First-principles data

β-stannous selenide / AK13 / mh* (harmonic average over directions): 0.158 mₑ [measured: SnSe (orthorhombic, distorted NaCl, Pnma): hole mass 0.15 m_e]
L12 TiCo3 (space group No. 221), uniaxial strain ∥ [111]: +2.4% / DFT (PBEsol) / cell volume per atom: 11.4 Å3/atom [measured: unstrained TiCo3 (Pm-3m): volume 11.38 Å³/atom (diffraction)]